InAl2As3 (indium aluminum arsenide) in P3m1; GW (G0W0 from PBE); theoretical smallest direct gap: 1.341 eV
SnGe7Se8 in Cm, +0.8% biaxial strain in the (001) plane; r²SCAN+rVV10; theoretical smallest direct gap: 1.162 eV
BN in P-6m2, -1.5% uniaxial strain along [11-20]; HSE06@PBE; theoretical smallest direct gap: 5.873 eV; vs experiment: BN (hexagonal (h-BN), P63/mmc): smallest direct gap = 6.4 eV (film, 300 K, photocurrent spectroscopy)
Cs2Pb2F3I3 in Pmm2; DFT (PBEsol); theoretical smallest direct gap: 2.561 eV
WSSe in P-6m2; GFN1-xTB (tight binding); theoretical smallest direct gap: 1.256 eV; vs experiment: WSSe (alloy, P63/mmc): optical gap = 1.77 eV (1 layer, micro-photoluminescence peak)
Mg5S4Se in I4/mmm; DFT (PBE); theoretical smallest direct gap: 2.763 eV
CdZnS2 in P3m1; HSE06@PBE; theoretical smallest direct gap: 2.285 eV
smithsonite (ZnCO3) in R-3c, +1.6% equibiaxial strain in (0001), other strain components zero; DFT (PBEsol); theoretical smallest direct gap: 4.521 eV
Hf2ZrSe6 in P-3m1; PBE0; theoretical smallest direct gap: 2.419 eV
Hf2GeSiO8 in I-4; HSE06@PBE; theoretical smallest direct gap: 6.691 eV
WMoS4 (tungsten molybdenum sulfide), two-dimensional crystal, lattice fixed to that of WMoSe4; HSE06@PBE; theoretical smallest direct gap: 1.825 eV
GeSiO4 in I41md; vdW-DF2; theoretical smallest direct gap: 2.871 eV
Sn2Ge2SSe3 in Pm; rev-vdW-DF2; theoretical smallest direct gap: 0.818 eV
berndtite (SnS2) in P-3m1; DFT (LDA); theoretical smallest direct gap: 1.465 eV; vs experiment: smallest direct gap = 2.88 eV (CdI2 type (C6), direct transition, optical absorption)
BaPbTi2O6 in P4/mmm; DFT (PBE); theoretical smallest direct gap: 1.900 eV
SnSiC2 in P3m1; GW (G0W0 from PBEsol); theoretical smallest direct gap: 3.114 eV